Simulation summary

According to r2SCAN+SOC, Mn_Ir in IrNb3 in No. 223 (1/8 substitution) has a N(E) within ~0.4 eV of EF of 0.646 states/eV per atom.
At the DFT-r2SCAN level, BaMgN4 in No. 5 shows a N(E) within ~0.4 eV of EF of 0.524 states/eV per atom.
At the HISS level, neutral Ta_W (site 1 of 3) in TaW5 in No. 12 (36 atoms per supercell) shows a N(E) within ~0.4 eV of EF of 0.275 states/eV per atom.
At the r2SCAN+SOC level, neutral V_Si (next to 8 Mo and 2 Si) in Mo4Si3Ta in No. 15 (32 atoms per supercell) shows a N(E) within ~0.4 eV of EF of 0.593 states/eV per atom.
According to HSE12s, TiW in R3 has a N(E) within ~0.4 eV of EF of 0.637 states/eV per atom.
At the rMS-RPBEl level, Rh_Co (site 5 of 5) in Ag2Co5Ni3 in No. 156 (doped with 6.67% rhodium) shows a N(E) within ~0.4 eV of EF of 0.806 states/eV per atom, a spin polarization near EF of -60.54 %, a total magnetization of the cell of 32.6 μ_B and a maximum local spin moment of 1.937 μ_B.
According to N12, S_Se (next to 6 Sn) in Ag4Se5Sn2 in No. 2 (1/15 substitution) has a N(E) within ~0.4 eV of EF of 0.486 states/eV per atom.
As measured, CoPt (P4/mmm) has an ordered moment of 1.7 μB (for Co, on a powder). At the r2SCAN+rVV10 level, L10 CoPt shows a N(E) within ~0.4 eV of EF of 0.820 states/eV per atom, a spin polarization near EF of -64.38 % and a maximum local spin moment of 2.173 μ_B.
At the DFT-r2SCAN level, Ca3Ga2Ge2 in Immm shows a N(E) within ~0.4 eV of EF of 0.252 states/eV per atom.
At the DFT-HSE06 level, Au5Ga2Ge2 in C2/m shows a N(E) within ~0.4 eV of EF of 0.296 states/eV per atom.
According to r2SCAN+rVV10, Mo_Ti in Mn2PtTi in No. 123 (1/8 substitution) has a N(E) within ~0.4 eV of EF of 0.909 states/eV per atom, a spin polarization near EF of 3.82 %, a total magnetization of the cell of 2.013 μ_B and a maximum local spin moment of 3.737 μ_B.
According to DFT (LDA), Mg_In in ordered AuIn0.5Al1.5 in No. 115 (1/4 substitution) has a N(E) within ~0.4 eV of EF of 0.304 states/eV per atom.
According to HSEsol+SOC, Sn substituting for Al in WAl12 in Im-3 (1 in 24) has a N(E) within ~0.4 eV of EF of 0.249 states/eV per atom.
At the N12 level, BiTi3 in No. 15 shows a N(E) within ~0.4 eV of EF of 1.152 states/eV per atom.
According to r2SCAN-L, SiTiW in No. 62 has a N(E) within ~0.4 eV of EF of 0.463 states/eV per atom.
At the DFT-r2SCAN level, Ta2Pt9Al in P4/mmm shows a N(E) within ~0.4 eV of EF of 0.593 states/eV per atom.
At the DFT-PBEsol level, LaPtSn2 in P21/m shows a N(E) within ~0.4 eV of EF of 0.379 states/eV per atom.
According to r2SCAN+D3(BJ)-ATM, neutral V_Ti (6-fold site) in CuSb5Ti10 in No. 5 (32 atoms per supercell) has a N(E) within ~0.4 eV of EF of 0.914 states/eV per atom.
According to DFT-r2SCAN, neutral B_i in Ge2PTi3Zr3 in No. 189 (27 atoms per supercell) has a N(E) within ~0.4 eV of EF of 0.469 states/eV per atom.
According to DFT-HSE06, Al2CuIr2NiZr2 in No. 115 has a N(E) within ~0.4 eV of EF of 0.504 states/eV per atom, a G_Hill of 35.68 GPa, a modulus of elasticity (Hill average) of 100.6 GPa, an elastic modulus C11 of 229.9 GPa, an elastic modulus C12 of 156.9 GPa and an elastic modulus C13 of 170.8 GPa.
At the DFT-r2SCAN level, Pb_In in B2InO6Sr in No. 148 (1/4 substitution) shows a N(E) within ~0.4 eV of EF of 0.416 states/eV per atom.
At the MS2 level, Co3FeGa2 in No. 123 shows a N(E) within ~0.4 eV of EF of 0.313 states/eV per atom, a spin polarization near EF of 11.62 % and a maximum local spin moment of 2.913 μ_B.
According to DFT-PBEsol, a neutral Co vacancy (site 3 of 3) in Co5Ge in Cmmm (36-atom cell) has a N(E) within ~0.4 eV of EF of 1.262 states/eV per atom, a spin polarization near EF of -47.38 %, a total magnetization of the cell of 36.66 μ_B and a maximum local spin moment of 1.539 μ_B.
According to vdW-DF3-opt2, neutral Fe_Si in Al3FeSi2Zr3 in No. 157 (27 atoms per supercell) has a N(E) within ~0.4 eV of EF of 0.506 states/eV per atom.